At the DFT-PBEsol level, Ti4Fe2IrRh (space group P4/mmm, tetragonal) shows a DOS within ~0.2 eV of EF of 0.779 states/eV per atom, a spin polarization near the Fermi level of 43.52 % and a largest local spin magnetic moment μ_spin of 1.105 μ_B.

According to r2SCAN+rVV10, ZrMo2Se4Te2 (space group P3m1, trigonal) has a mean atomic volume of 23.5 Å^3/atom.

According to DFT (r2SCAN), Ca3Cu7MgZn (space group R-3m, rhombohedral) (R-3m order with 100% unlike pairs) has a D_calc of 5.381 g/cm^3, a mean nearest-neighbor separation of 2.676 angstrom, a unit cell dimension a of 5.268 angstrom and a unit cell dimension c of 50.44 angstrom.

At the PBEsol+D3 level, N (space group P63/mmc) (+2% biaxial strain in the (0001) plane) shows a calculated band gap of 7.01 eV. Experimentally, N2 (Pa-3) has an optical gap of 8.5 eV (film, 6 K, VUV absorption).

According to DFT (r2SCAN), 2H-Ge (+1.5% shear strain between [0001] and [1-100]) has an E_strain of 0.719 meV per atom and a shearing stress (τ) of 0.663 GPa.

At the DFT-PBEsol level, calcium ferrite-type CaAl2O4 (space group Pnma, orthorhombic) (at 16 GPa) shows a mean atomic volume of 8.8 Å^3/atom. Experiment gives CaAl2O4 (P21/c) at ambient pressure a volume of 12.76 Å³/atom (diffraction).

At the hybrid DFT (HSE06) level, Hg3Mg5S7Se (space group P3m1, trigonal) shows a calculated band gap of 1.64 eV.

At the HSE06+D3(BJ) level, TiSnTaS6 (space group R3, rhombohedral) (+0.8% biaxial strain in the (0001) plane) shows a mean atomic volume of 20.1 Å^3/atom.

At the r2SCAN+D3(BJ) level, Sc2GeCl2 (space group R-3m, rhombohedral) shows a D_calc of 3.481 g/cm^3, a mean nearest-neighbor separation of 2.651 angstrom, a unit cell dimension a of 3.768 angstrom, a unit cell dimension c of 27.16 angstrom and a mean distance d_avg of the 3 nearest atoms from the Cl site of 2.645 angstrom.

At the DFT (LDA) level, MnCdNi2 (space group I4/mmm) shows a volumetric magnetocrystalline anisotropy Kmc (positive for easy axis, negative for easy plane) of 0.035 MJ/m³, an atomic orbital magnetic moment (most magnetic element) of 0.020 μ_B, a ν (Hill average) of 0.333, a polycrystalline longitudinal sound velocity of 5.282 km/s, a transverse sound velocity vt of the polycrystalline aggregate of 2.643 km/s and a Debye characteristic temperature from elastic data of 381.0 K.

According to DFT (r2SCAN), Ca3ZnO (space group Pm-3m, cubic) has a DOS within ~0.2 eV of EF of 0.555 states/eV per atom.

At the LAK level, MoIr3Co2 (space group P-6m2, hexagonal) (on the lattice of MoCu3Co2) shows a net magnetic moment μ of 0.77 μB/atom.